As measured, unstrained Te (hexagonal, P3121) has a band gap of 0.34 eV.
Q: What does PBE+D3(BJ) give for trigonal Te (P3221) (-1% uniaxial strain along [1-100])?
A: The computed electronic band gap is 0.00 eV.

Task: estimate the PET-OMat-S (machine-learned potential) result for CoFe3Pt4 (C2/m) (+1% [001] uniaxial strain).
Answer: average volume per atom 13.9 Å³ per atom

Q: What does SevenNet-0 (machine-learned potential) give for ordered Hf0.75Zr0.25O2 (P1)?
A: The G_VRH is 87.11 GPa, the Hill-averaged Young's modulus is 222.6 GPa, the Poisson's ratio (Voigt–Reuss–Hill average) is 0.278, the longitudinal acoustic velocity (polycrystalline average) is 5.648 km s⁻¹, the polycrystalline transverse sound velocity is 3.134 km s⁻¹ and the Debye temperature from elastic constants is 456.8 K.

Q: What does LDA give for Se3W (P21/c)?
A: The average electron effective mass is 0.31 m_e.

Q: What does HSE06@PBE give for a sheet of PtSe2 (in-plane uniaxial ε = +2%, ⊥ shortest lattice translation)?
A: The computed electronic band gap is 1.81 eV.

Task: estimate the PBEsol result for AlAsO4 (I-4) (remark: without LO-TO splitting).
Answer: highest optical phonon frequency at Γ 949 1/cm

Q: What does PBEsol give for InLi2Pb (Fm-3m)?
A: The G_VRH is 18.02 GPa, the Hill-averaged Young's modulus is 46.76 GPa, the single-crystal elastic constant C11 is 48.65 GPa, the single-crystal elastic constant C12 is 33.34 GPa, the single-crystal elastic constant C44 is 31.58 GPa and the Poisson's ratio (Voigt–Reuss–Hill average) is 0.297.

Task: estimate the PBEsol result for BiCdFSr (P4/nmm).
Answer: average volume per atom 23.8 Å³ per atom

Task: estimate the PET-MAD-S 1.6 (machine-learned potential) result for GaH2S2Y (Pmm2).
Answer: average volume per atom 13.8 Å³ per atom

Task: estimate the revPBE+D3(BJ) result for CdK4P2 (R-3m) (+3% [0001] uniaxial strain).
Answer: average volume per atom 35.5 Å³ per atom

In experiments on AlSb (F-43m), the highest zone-centre phonon is 319 cm⁻¹ (infrared reststrahlen reflectivity).
Task: estimate the PBE+D3 result for AlSb (remark: without LO-TO splitting).
Answer: highest optical phonon frequency at Γ 309 1/cm

Task: estimate the PBE result for CGeSi4 (P3m1).
Answer: E_form 0.35 eV per atom